Computed values

IrNi3 (space group R-3m); SevenNet-0 (machine-learned potential); wavenumber of the lowest-lying optical phonon at the Brillouin zone centre (negative if imaginary): 69.49 cm⁻¹
ordered Hf0.25Zr0.75Si0.5Ge0.5 (space group No. 6); PBE; density: 7.450 g cm⁻³; average distance from each atom to its closest neighbor: 2.654 Å; unit cell dimension a: 5.357 Å; lattice constant b: 3.862 Å; cell parameter along the c axis: 7.041 Å; β (conventional cell): 90.08 deg
nickel oxide Ni4O5 (space group No. 63); MACE-MPA-0 (machine-learned potential); wavenumber of the lowest-lying optical phonon at the Brillouin zone centre (negative if imaginary): 59.61 cm⁻¹
aluminum lead tantalum oxide AlPb2TaO6 (space group No. 25), cell parameters taken from ScPb2TaO6; HSE06; calculated Eg: 3.7 eV
SbVS4 (space group No. 156), (0001) in-plane biaxial strain of -3%; r2SCAN; D(E) averaged from about 0.2 eV below to about 0.2 eV above EF: 0.444 states/eV per atom; degree of spin polarisation around EF: 48.89 %; max. atomic spin moment ms: 1.275 μ_B
IrPt intermetallic (space group No. 65); r2SCAN; formation energy per atom: 0.2 eV per atom
NaPb intermetallic (space group No. 221); optB88-vdW; average volume per atom: 29 Å³/atom [measured: NaPb (I41/acd): volume = 31.04 Å³/atom (diffraction)]
Ge2SiN4 (space group No. 122), (100) in-plane biaxial strain of -0.75%; HSE06@PBE; calculated direct gap Eg,dir: 4.274 eV
TlZr2C MAX phase; r2SCAN; calculated Eg: 0.0 eV
lead carbide Pb6C5 (space group No. 12); MACE-MPA-0 (machine-learned potential); wavenumber of the lowest-lying optical phonon at the Brillouin zone centre (negative if imaginary): 43.51 cm⁻¹
yttrium aluminum nitride YAlN2 (space group No. 59); PBEsol; hole eff. mass (directional harmonic avg.): 0.420 m0
ordered InSe0.5S0.5 (space group No. 187), (0001) in-plane biaxial strain of +3%, no out-of-plane cell relaxation; PBE+D3 (remark: doubtful: the gap is so narrow that the bands may be crossed or inverted); calculated Eg: 0.1 eV
Sn2PbSi (space group Pmm2); optB88-vdW; calculated Eg: 0.0 eV
CuAu-ordered GaP0.5As0.5, (001) in-plane biaxial strain of -0.8%; GFN1-xTB (tight binding); E_strain: 0.957 meV atom⁻¹; mean in-plane stress (negative in compression): -0.824 GPa
Ru2Ni intermetallic (space group No. 164); PW91; D(E) averaged from about 0.2 eV below to about 0.2 eV above EF: 1.433 states/eV per atom; Fermi velocity averaged over the Fermi surface: 3.588 10⁵ m/s
ordered W0.5Mo0.5N (space group No. 38); PET-OMAD-S (machine-learned potential); formation energy per atom: -0.4 eV per atom
ordered CeCl1.5Br1.5 (space group No. 6), -3.6% strain along the [010] axis, no transverse cell relaxation; PET-OMat-S (machine-learned potential); E_strain: 7.013 meV atom⁻¹; axial stress under uniaxial loading (tensile positive): -2.227 GPa
ordered Ge0.5Sn2.5N4 (space group No. 216); SCAN; CBM effective mass: 0.11 m0
wurtzite GaN (space group No. 186), (0001) in-plane biaxial strain of +0.75%; PBE+D3(BJ); CBM effective mass: 0.15 m0 [measured: unstrained GaN (wurtzite, P63mc): electron mass = 0.2 m_e (at band edge)]
La2AuAgAl6 intermetallic (space group No. 99); PET-OMAD-S (machine-learned potential); formation energy per atom: -0.5 eV per atom
Ga2AlP3 (space group P3m1), -1.2% uniaxial strain along [1-100]; PBEsol; average volume per atom: 20 Å³/atom
Zn3InScO6 (space group R3m), +1% uniaxial strain along [11-20]; PBEsol; CBM effective mass: 0.26 m0
HfGe3O8 (space group No. 111); HSE06; calculated direct gap Eg,dir: 3.564 eV
trirutile-type Ta2MgO6, +0.8% axial strain in the [001] direction; PBEsol; hole eff. mass (directional harmonic avg.): 1.915 m0; E_strain: 0.665 meV atom⁻¹; axial stress under uniaxial loading (tensile positive): 2.557 GPa
Ni3TeO6 (space group No. 146), (0001) in-plane biaxial strain of -3%, no out-of-plane cell relaxation; r2SCAN; average distance from each atom to its closest neighbor: 1.936 Å; d_min(Te–first shell): 1.901 Å; longest center-to-vertex distance in the Te coordination polyhedron: 1.951 Å
Li3LaBi2 (space group P-3m1), +1% biaxial strain in the (0001) plane; PBEsol; E_strain: 1.096 meV atom⁻¹; mean in-plane stress (negative in compression): 0.865 GPa
lanthanum lutetium oxide LaLuO3 (space group No. 156); PBE+D3(BJ); average volume per atom: 15 Å³/atom
MgSn2ZnO4 (space group P4mm); rev-vdW-DF2; average volume per atom: 18 Å³/atom
Zn2NF, sheet; PBE (remark: doubtful); work function φ: 3.7 eV
vacancy-ordered double perovskite SnCs2Cl6, (001) in-plane biaxial strain of -1%; PBE; E_strain: 0.479 meV atom⁻¹; mean in-plane stress (negative in compression): -0.148 GPa
ordered WS0.75Se1.25 (space group No. 156), (0001) in-plane biaxial strain of +2%, no out-of-plane cell relaxation; rev-vdW-DF2; hole eff. mass (directional harmonic avg.): 0.766 m0; E_strain: 11.59 meV atom⁻¹; mean in-plane stress (negative in compression): 4.672 GPa
ordered Sn0.5Ge0.5O2 (space group No. 65), (001) in-plane biaxial strain of -2%; WC; calculated Eg: 1.1 eV